- Y₆BiO₁₂ (R3̄), -3% biaxial strain in the (11-20) plane: r2SCAN meta-GGA lattice constant c 9.061 Å, density 6.054 g/cm³, mean distance to the nearest neighbour 2.164 Å, shortest distance from O to its first shell of neighbours 2.061 Å, longest distance from O to its first shell of neighbours 2.356 Å, strain normal to the (11-20) plane 2.849 %
- Cs₂HfF₆ (P3̄m1): HSE06 hybrid DFT theoretical smallest direct gap 9.382 eV
- Ti₃RhMnCo (I4/mmm): GGA-PBEsol energy of mixing from Ti3RhCo2 and Ti3RhMn2 in the P4/mmm structure -20.49 meV/atom, Poisson's ratio (Hill average) 0.331, longitudinal speed of sound in a polycrystal 6.340 km/s, transverse speed of sound in a polycrystal 3.186 km/s, elastic Debye temperature 450.0 K
- HfSiGe₂O₈ (Cmmm), on the lattice of HfTiGe2O8: r2SCAN0 theoretical band gap 4.76 eV
- Bi₃SbO₂S₄ (Cm): r2SCAN+D3(BJ)-ATM mean electronic relative permittivity 9.927, long-wavelength refractive index (mean over directions) 3.151
- RuRh₂Pt (I4̄m2), +1% uniaxial strain along [001]: WC volume 14.0 Å³/atom
- hcp Sr: r2SCAN meta-GGA volume 57.3 Å³/atom; vs experiment: Sr (Fm-3m): volume 56.32 Å³/atom (diffraction)
- Mg2CdZnS4 (I-42m): GGA-PBEsol elastic constant C13 54.86 GPa, elastic constant C33 76.71 GPa, elastic constant C44 30.02 GPa, Poisson's ratio (Hill average) 0.351, longitudinal speed of sound in a polycrystal 5.234 km/s, transverse speed of sound in a polycrystal 2.508 km/s
- LiScSTe (P3m1): HISS mean electron mass 1.11 m_e
- In₂O₃ (Pbcn), +1.5% uniaxial strain along [010]: GW (G0W0@PBE) theoretical band gap 1.78 eV; vs experiment: unstrained In2O3 (cubic, Ia-3): band gap 2.6 eV (indirect, forbidden)
- Si₃Se₄ (Pbam), +1.6% uniaxial strain along [010]: GGA-PBEsol (remark: doubtful: it relaxed to a cell whose proportions differ from the given one's by over 8%) lowest optical phonon at the zone centre (negative if imaginary) 43.03 cm⁻¹
- Ru₆GeSi₂ (P6̄): r2SCAN meta-GGA energy of formation -0.22 eV/atom
- Cs3K3Br2ClI3 (Cm): EV93 mean electron mass 0.41 m_e
- high-pressure delta-V₂O₅, +4.5% biaxial strain in the (010) plane, other dimensions held: PET-OMat-S (machine-learned potential) energy relative to the unstrained cell 35.86 meV/atom, mean in-plane stress, positive in tension 10.63 GPa
- ordered Ti₀.₅Zr₀.₅Cu (P4mm): r2SCAN meta-GGA (remark: without LO-TO splitting) top optical phonon 272 cm-1
- Ga₃SiCN₃ (Pm): RS-DDH theoretical smallest direct gap 3.971 eV